Calculated properties

At the TASK level, trigonal HfN2O6F2 (P-3m1) shows an effective mass of electrons of 0.90 m_e.
According to revTPSS, orthorhombic Zr2AgIn (Cmmm) (fixed Zr2ZnIn cell) has a near-Fermi-level density of states (DOS, window half-width ≈ 0.2 eV) of 0.967 states/eV per atom and an average band velocity magnitude at EF of 3.921 10⁵ m/s.
At the MACE-MPA-0 (machine-learned potential) level, monoclinic Sr2HfZrP4 (P2/m) shows a shear modulus (VRH average) of 50.24 GPa, a VRH Young's modulus of 124.6 GPa, a Hill-averaged Poisson ratio of 0.240, a longitudinal wave speed cL in a polycrystal of 5.343 km s⁻¹, a transverse wave speed cT in a polycrystalline solid of 3.126 km s⁻¹ and a Debye temperature (elastic) of 363.1 K.
According to HSE06, rhombohedral Li4RaSb2 (R-3m) ((0001) plane strained biaxially by +0.5%) has a lattice constant a of 4.813 Å, a lattice parameter c of 26.86 Å, a ρ_calc of 4.596 g/cc, a mean distance to the closest neighbouring atom of 2.930 Å, a shortest Sb nearest-neighbour distance of 2.797 Å and a longest Sb–X distance (X = first-shell neighbor) of 3.044 Å.
According to HSE06, SnHfSiGeO7 (P1) has a minimum optical phonon frequency ω_min at the Γ point (imaginary modes negative) of 60.89 1/cm.
According to GGA-PBEsol, Ca6Si2SO (C2/m) has a calculated VBM–CBM gap of 0.57 eV.
According to HSE06, Rb2SnF2Cl4 (C2/m) has a ⟨d⟩ from the Sn site to its 2 NNs of 1.979 Å.
At the PET-OMat-S+D3(BJ) (machine-learned potential) level, AgCuAl2S4 (I-42m) shows a shear modulus (VRH average) of 24.29 GPa, a VRH Young's modulus of 66.38 GPa, a C11 of 102.2 GPa, a C12 of 74.93 GPa, a C13 of 71.08 GPa and a C33 of 107.8 GPa.
According to LDA, tetragonal VCuAs (P4/nmm) has a near-Fermi-level density of states (DOS, window half-width ≈ 0.4 eV) of 0.592 states/eV per atom.
According to GGA-PBEsol, tetragonal Zr4AgAl3 (I4/mmm) has a near-Fermi-level density of states (DOS, window half-width ≈ 0.2 eV) of 0.776 states/eV per atom, a shear modulus (VRH average) of 39.71 GPa, a VRH Young's modulus of 106.5 GPa, a C11 of 155.7 GPa, a C12 of 82.50 GPa and a C13 of 91.04 GPa.
At the LDA level, tetragonal ZnCd3Zr4Bi4 (I4mm) (remark: doubtful: it includes the strain energy of another functional's geometry) shows a ΔEf of -0.29 eV/atom.
At the GGA-PBEsol level, monoclinic Cu2ZnSiS4 (Pc) (+2.4% (100) biaxial strain, out-of-plane dimension fixed) (remark: without LO-TO splitting) shows a highest optical phonon frequency at Γ of 476 1/cm.
At the GGA-PBEsol level, Ga2TeSe (R-3m) shows an electrical resistivity at 300 K of 19.2 μΩ-cm.
At the SevenNet-0 (machine-learned potential) level, cubic perovskite SrFeO3 (Pm-3m) (+3% biaxial strain in the (110) plane, other dimensions held) (remark: without LO-TO splitting) shows a highest optical phonon frequency at Γ of 445 1/cm. In the lab, unstrained SrFeO3 (cubic perovskite, Pm-3m) shows a highest zone-centre phonon of 559 cm⁻¹ (300 K, far-infrared ellipsometry).
According to r2SCAN+D3(BJ), monoclinic Al2S2Te (C2/m) has an effective mass of electrons of 0.62 m_e.
At the B3LYP level, wurtzite-stannite ZnAg2SiS4 shows a calculated VBM–CBM gap of 2.87 eV. When ZnAg2SiS4 (Pc) is measured, the optical gap is 3.28 eV.
At the GGA-PBEsol level, GePb2Si2C4Sn (P1) (+1% uniaxial strain along [001], other dimensions held) shows a minimum optical phonon frequency ω_min at the Γ point (imaginary modes negative) of 83.99 1/cm.
At the MACE-MPA-0 (machine-learned potential) level, IrPtSn4 (P4/mmm) shows a maximum phonon frequency at Γ (simulation cell) of 152.6 1/cm and a PtSn2–IrSn2 mixing energy (Fm-3m endmembers as reference) of -13.95 meV per atom.
According to PBEsol+DMFT, trigonal CoBi2O6 (P-31m) (+1.6% uniaxial deformation along [0001]) has a largest screened d-shell local moment in the paramagnetic phase of 2.829 μB and a max. instantaneous d moment of 2.869 μB.
According to PET-OMAD-S (machine-learned potential), PbFCl-type ZrOS (remark: without LO-TO splitting) has a highest optical phonon frequency at Γ of 567 1/cm.
At the HSE06 level, ScHfTi4 (P-6) shows a calculated VBM–CBM gap of 0.00 eV.
According to PET-OMAD-S (machine-learned potential), trigonal SrGaP (P3m1) has a minimum optical phonon frequency ω_min at the Γ point (imaginary modes negative) of 127.5 1/cm.
According to SG4, tetragonal LiAgGa2Te4 (I-4) (remark: doubtful: it includes the strain energy of another functional's geometry) has a ΔEf of -0.36 eV/atom.
According to r²SCAN, LiCu3TiS4 (P-43m) (remark: without LO-TO splitting) has a highest optical phonon frequency at Γ of 444 1/cm.
According to WC, hexagonal Y2AgAuTe (P-6m2) has a calculated VBM–CBM gap of 0.00 eV.
At the PET-OMat-S (machine-learned potential) level, Mg3ZnO4 (P4/mmm) shows an orientation-averaged phonon thermal conductivity at room temperature of 14.59 W m-1 K-1, a lattice thermal conductivity κ⊥ (normal to c) at room temperature of 15.07 W m-1 K-1, a κL,c(300 K) of 13.64 W m-1 K-1 and a directionally averaged lattice thermal conductivity at room temperature without isotope scattering of 15.03 W m-1 K-1.
At the r2SCAN+D3(BJ)-ATM level, rhombohedral ScZn2SbO6 (R3) (+3.6% uniaxial deformation along [0001]) (remark: without LO-TO splitting) shows a highest optical phonon frequency at Γ of 712 1/cm.
According to PET-OMat-S (machine-learned potential), rhombohedral Mg2Zn3S2Se3 (R3m) (remark: without LO-TO splitting) has a highest optical phonon frequency at Γ of 363 1/cm.
According to PET-MAD-S 1.6 (machine-learned potential), rhombohedral Au2Mg3 (R-3m) has a ΔEf of -0.29 eV/atom.
At the r²SCAN level, L12 NiPt3 shows a ρ_calc of 18.70 g/cc, a mean distance to the closest neighbouring atom of 2.724 Å, a lattice constant a of 3.852 Å and a ⟨d⟩ from the Ni site to its 12 NNs of 2.724 Å.
According to HSE06+BSE, tetragonal HfTiGe2O8 (I-4) has a lowest direct exciton binding energy of 0.628 eV, an E_opt (first bright exciton) of 3.717 eV and a refractive index at 589 nm including excitonic effects of 2.316.
At the GGA-PBEsol level, orthorhombic Zr4CN3 (Pmmm) shows a ΔEf of -1.74 eV/atom.